Calculated properties

Compound	Symmetry	System	observed	Method	Remark	Result
rock salt ZrN	Fm$\bar{3}$m	neutral missing zirconium atom (VZr), supercell size: 32 atoms, chemical potential limit: Zr-rich	-	PBEsol	-	formation energy 3.6 eV
LaSbTe	-	(100) surface slab, ~9 Å thick, indexed on the ordered crystal's axes	-	r2SCAN	-	electron affinity 4.2 eV
orthorhombic PdSi	-	(001)-oriented surface, film thickness 12.3 Å	-	PBE	-	work function 4.6 eV
monoclinic ordered In0.5Ga0.5AlO3	Cm, no. 8	-	-	PBEsol	-	volume 10 Å³ per atom
rutile-type MnF$_2$	-	-	ordered moment = 5 μB (rutile, for Mn)	r2SCAN	not the ground state	largest spin moment on one atom 4.534 μB
CsH2AsO4	P21/m	-	-	PBEsol	-	calculated band gap 4.1 eV
CsI$_3$	Pnma	(001)-oriented surface, film thickness 15.7 Å	-	PBE	-	mean distance to the nearest neighbour 3.191 Å; distance between the film's outermost nuclei 15.53 Å; shortest distance between two atoms 2.852 Å
cubic perovskite BaZrO$_3$	-	-	band gap = 5.3 eV (cubic perovskite)	PBE0	-	calculated widest gap near the Fermi level 5.409 eV; calculated gap between filled and empty levels 5.409 eV
TiMo$_4$	I4/m	(110)-oriented surface, film thickness 5.0 Å	-	LDA	-	density of states within about 0.2 eV of the Fermi level 0.971 states/eV per atom
In$_3$Al$_2$P$_4$Sb	Cm	-	-	PET-OMat-S+D3(BJ) (machine-learned potential)	-	elastic Debye temperature 306.0 K
CaAl$_2$Si$_2$	P$\bar{3}$m1	(11$\bar{2}$0)-oriented surface, film thickness 8.3 Å	bulk CaAl2Si2 (CaAl2Si2 type, P-3m1): band gap = 0 eV (a metal, no gap)	r2SCAN	-	calculated band gap 0.6 eV
ZnGeN$_2$	R3m	(11$\bar{2}$0)-oriented surface, film thickness 6.4 Å	-	PBEsol	-	ionization potential 5.6 eV
W$_2$Te$_3$S	-	isolated sheet	-	PBEsol	-	formation energy -0.3 eV per atom
Al$_2$BAs$_3$	P3m1	silicon incorporated on the boron sublattice (SiB) (site 2 of 2), 1 out of 6	-	SevenNet-l3i5 (machine-learned potential)	-	substitution energy -1.2 eV
thortveitite-type Sc$_2$Si$_2$O$_7$	-	-	volume = 11.47 Å³/atom (diffraction)	PBEsol	-	volume 12 Å³ per atom
HInO$_2$	Pmn2$_1$	neutral interstitial hydrogen (H$_{i}$), 32-atom supercell, referenced to the pure elements	-	r2SCAN	-	formation energy 1.4 eV
NiCoPd	P3m1	-	-	PBE	-	lattice constant a 2.635 Å; lattice constant c 6.296 Å; density 9.827 g/cm³; mean distance to the nearest neighbour 2.508 Å; shortest distance between two atoms 2.444 Å
cubic BaHfS$_3$	-	neutral missing sulfur atom (VS), cell size N$_{atoms}$ = 40	-	PBE	-	mean outward shift of the defect site's first shell of neighbours 0.131 Å; largest shift of a host atom 0.258 Å
face-centered cubic Ag	-	(110)-oriented surface, film thickness 4.2 Å	Ag (Fm-3m): mean surface energy = 1.14 J/m² (crystal-vapor)	CHGNet 0.3.0 (machine-learned potential)	-	surface energy 0.6 J/m²
alpha-AgF2	Pbca	sheet, 2 layers	-	LDA	-	density of states within about 0.2 eV of the Fermi level 0.544 states/eV per atom
AlGa$_3$N$_4$	Cm	(010)-oriented surface, film thickness 6.4 Å	-	HSE06@PBE	-	ionization potential 6.8 eV
In$_3$Sr	P6$_3$/mmc	(0001)-oriented surface, film thickness 5.0 Å	-	PBEsol	-	surface energy 0.6 J/m²
Ge$_2$BiSbTe$_5$	R3m	scandium incorporated on the bismuth sublattice (ScBi), 1 out of 4	-	optB88-vdW	-	calculated gap between filled and empty levels 0.146 eV
In$_4$GaAs$_5$	R3m	(11$\bar{2}$0)-oriented surface, film thickness 8.5 Å	-	PBEsol	-	surface energy 0.5 J/m²